| Formula | Space group | System | Functional | EA [eV] | experiment |
|---|---|---|---|---|---|
| In2TeS | Pmn2_1, #31 | (110) surface, 7.8 Å thin film | DFT-PBE | 4.6 | - |
| MgCdHg2Br8 | - | sheet | HSE06@PBE | 4.6 | - |
| MgZnSe2 | R3m, #160 | (11-20) surface, 4.1 Å thin film | PBEsol+D3 | 3.1 | - |
| corundum-type indium oxide | R-3c, #167 | (0001) surface, 9.7 Å thin film | DFT-HSE06 | 4.7 | In2O3 (Ia-3): electron affinity = 4.5 eV |
| PAsO4 | - | sheet | DFT-PBE | 4.3 | - |
| α-Al2O3 | R-3c | (0001) surface, 8.8 Å film | DFT-PBE | 1.8 | Al2O3 (amorphous): electron affinity = 3 eV |
| Sc3InN4 | R-3m, #166 | (11-20) surface, 8.1 Å thin film | DFT-PBE | 3.2 | - |
| titanium disulfide (TiS2) | - | sheet | DFT-r2SCAN | 5.8 | - |
| In3PSb2 | Imm2, #44 | (010) surface, 6.7 Å thin film | HSEsol | 4.4 | - |
| stishovite (silica) | - | (001) surface, 8.1 Å thin film | DFT-PBE | 4.2 | SiO2 (phase not stated): electron affinity = 0.9 eV |
| IrSbTe | Pca2_1, #29 | (100) surface, 6.4 Å thin film | DFT-PBE | 4.4 | - |
| Hf3S3TeSe2 | - | sheet | revTPSS | 4.9 | - |
| Al2PAs | R3m, #160 | (11-20) surface, 15.8 Å thin film | DFT-PBEsol | 4.5 | - |
| YIn2N3 | Immm, #71 | (010) surface, 9.7 Å thin film | DFT-PBEsol | 3.8 | - |
| yttrium tantalate (YTaO4) | I-4m2, #119 | (100) surface, 8.0 Å thin film | HSE06@PBE | 2.4 | - |
| SrZnO2 | Pnma | (001) surface, 5.6 Å film | DFT-PBEsol | 3.2 | - |
| alumotantite (aluminum tantalate) | - | (010) surface, 16.9 Å thin film | DFT-PBE | 3.7 | - |
| SrSnSe2 | R-3m, #166 | (11-20) surface, 8.8 Å thin film | HSE06@PBE | 2.3 | - |
| GeSiO4 | Cmmm, #65 | (010) surface, 9.2 Å thin film | DFT-PBEsol | 5.5 | - |
| InAl2As3 | P3m1, #156 | (11-20) surface, 6.2 Å thin film | DFT-PBEsol | 4.9 | - |
| GeSiN2O | P2_1, #4 | (100) surface, 4.8 Å thin film | DFT-PBE | 4.3 | - |
| BiSb3Se2Te4 | Cm, #8 | sheet, 1L | DFT (LDA) | 4.6 | - |
| rosiaite-type lead metaantimonate | - | (11-20) surface, 8.1 Å thin film | DFT-PBE | 4.9 | - |
| sphalerite (zinc sulfide) | - | (110) surface, 5.7 Å thin film | PBE+D3(BJ) | 3.5 | electron affinity = 3.8 eV ((110) face, photoemission ionisation energy minus band gap) |